Q: What does evGW@r2SCAN give for tetradymite-type Bi$_2$SeTe$_2$?
A: The theoretical minimum vertical band gap is 0.691 eV.
Measurements on Bi2SeTe2 (R-3m) find a band gap of 0.3 eV (kawazulite, rhombohedral tetradymite-type, single crystal, 295 K, infrared reflectance with Kramers-Kronig analysis).